{"compound": "rhombohedral CdPbTe2", "space_group": "#160", "method": "BEEF-vdW", "calculated band gap [eV]": 0.89}
{"compound": "tetragonal CaLa2AlO", "space_group": "#123", "method": "HSE12s", "elastic constant C33 [GPa]": 102.5, "elastic constant C44 [GPa]": 51.73, "Poisson's ratio (Hill average)": 0.232, "longitudinal speed of sound in a polycrystal [km/s]": 5.051, "transverse speed of sound in a polycrystal [km/s]": 2.986, "elastic Debye temperature [K]": 338.7}
{"compound": "orthorhombic CdS (cadmium sulfide)", "space_group": "#59", "method": "HSE06", "calculated band gap [eV]": 2.21, "observed": "CdS (wurtzite, zincblende): band gap 2.42 eV (300 K, direct)"}
{"compound": "tetragonal NbRh2Zn", "space_group": "#123", "method": "HISS", "density of states within about 0.2 eV of the Fermi level [states/eV per atom]": 0.645, "mean Fermi velocity [10⁵ m/s]": 5.238}
{"compound": "orthorhombic GeSiO4", "space_group": "#47", "method": "CAM-B3LYP", "calculated band gap [eV]": 8.52}
{"compound": "MnGaGe", "space_group": "P4/nmm", "system": "-3.6% biaxial strain in the (100) plane", "method": "r2SCAN", "remark": "without LO-TO splitting", "top optical phonon [cm-1]": 285}
{"compound": "WRu3Cu2", "space_group": "P4/mmm", "method": "PBEsol", "volume [Å³/atom]": 13.2}
{"compound": "tetragonal BaAgSn3", "space_group": "#107", "method": "r2SCAN+rVV10", "energy of formation [eV/atom]": -0.47}
{"compound": "tetragonal Ca2OTe", "space_group": "#129", "method": "PBEsol", "elastic constant C33 [GPa]": 105.4, "elastic constant C44 [GPa]": 20.03, "Poisson's ratio (Hill average)": 0.339}
{"compound": "RhTeS2", "space_group": "C2/m", "system": "+0.8% biaxial strain in the (001) plane", "method": "r2SCAN+SOC", "density of states within about 0.2 eV of the Fermi level [states/eV per atom]": 0.299, "mean Fermi velocity [10⁵ m/s]": 5.936, "energy relative to the unstrained cell [meV/atom]": 1.535, "mean in-plane stress, positive in tension [GPa]": 1.400}
{"compound": "rhombohedral V2Zn2C", "space_group": "#166", "method": "HSE06", "bulk modulus [GPa]": 126}
{"compound": "Ni2AgZn", "space_group": "P4/mmm", "method": "WC", "density of states within about 0.2 eV of the Fermi level [states/eV per atom]": 0.415, "mean Fermi velocity [10⁵ m/s]": 4.851}
{"compound": "As2Se3", "space_group": "C2/m", "system": "+1.5% uniaxial strain along [100]", "method": "r2SCAN+D3(BJ)", "lowest optical phonon at the zone centre (negative if imaginary) [cm⁻¹]": 45.31}
{"compound": "HfTiIr2", "space_group": "Imma", "method": "PBEsol", "energy of formation [eV/atom]": -0.85}
{"compound": "tetragonal NiAu2Zn3", "space_group": "#123", "method": "HSE06", "calculated band gap [eV]": 0.00}
{"compound": "Fr2WOCl5", "space_group": "I4mm", "system": "+1% biaxial strain in the (001) plane", "method": "SG4", "energy relative to the unstrained cell [meV/atom]": 0.240, "mean in-plane stress, positive in tension [GPa]": 0.119}
{"compound": "La2Ge2Se", "space_group": "R-3m", "system": "at 6 GPa", "method": "HSE06", "density of states within about 0.2 eV of the Fermi level [states/eV per atom]": 0.237}
{"compound": "rhombohedral YZrFeAl3", "space_group": "#160", "method": "r2SCAN", "volume [Å³/atom]": 18.2}
{"compound": "1T-germanium diiodide", "method": "TASK", "calculated band gap [eV]": 2.82, "observed": "band gap 2.59 eV (optical measurement)"}
{"compound": "cubic Ti2NiAg", "space_group": "#225", "method": "r2SCAN", "density [g/cm³]": 7.124, "mean distance to the nearest neighbour [Å]": 2.708, "lattice constant a [Å]": 6.253, "mean distance from the Ti site to its 8 nearest neighbours [Å]": 2.708}
{"compound": "orthorhombic ScTi3", "space_group": "#63", "method": "r2SCAN", "density of states within about 0.2 eV of the Fermi level [states/eV per atom]": 0.823}
{"compound": "trigonal InGeTe3", "space_group": "#162", "method": "LDA", "energy of formation [eV/atom]": -0.18}
{"compound": "Ba2Li2CoO2Se2", "space_group": "I4/mmm", "method": "r2SCAN", "remark": "doubtful: the cell isn't fully relaxed", "energy of formation [eV/atom]": -1.89}
{"compound": "rhombohedral MgSnO3 (magnesium metastannate)", "space_group": "#167", "method": "r2SCAN", "remark": "without LO-TO splitting", "top optical phonon [cm-1]": 718}
{"compound": "trigonal KLiGeF6", "space_group": "#149", "method": "PBEsol", "volume [Å³/atom]": 14.5}
{"compound": "cubic ScMnCo4", "space_group": "#216", "method": "r2SCAN", "volume [Å³/atom]": 12.9}
{"compound": "Sc2S3", "space_group": "R-3", "system": "at 1.5 GPa", "method": "AM05", "calculated smallest direct gap [eV]": 1.593, "observed": "Sc2S3 (Fddd): optical gap 2.53 eV (at an unstated temperature, by diffuse reflectance, on a powder)"}
{"compound": "CsLiSnBr4Cl2", "space_group": "C2", "system": "-1% biaxial strain in the (001) plane", "method": "PBEsol", "energy relative to the unstrained cell [meV/atom]": 0.484, "mean in-plane stress, positive in tension [GPa]": -0.226}
{"compound": "orthorhombic In2Ga2AlP5", "space_group": "#44", "method": "AM05", "remark": "doubtful: it includes the strain energy of another functional's geometry", "energy of formation [eV/atom]": -0.34}
{"compound": "rhombohedral Sn8S3SeTe4", "space_group": "#166", "method": "PET-OMat-S (machine-learned potential)", "energy of formation [eV/atom]": -0.35}
{"compound": "CsRbSn2O3", "space_group": "R-3m", "system": "-1.6% biaxial strain in the (10-10) plane", "method": "HSE06", "calculated band gap [eV]": 1.75}
{"compound": "orthorhombic Y2AlSi3", "space_group": "#44", "method": "PBEsol", "lowest optical phonon at the zone centre (negative if imaginary) [cm⁻¹]": 97.32, "electron-phonon coupling constant λ": 0.548, "electrons' mean free path at 300 K [nm]": 5.436}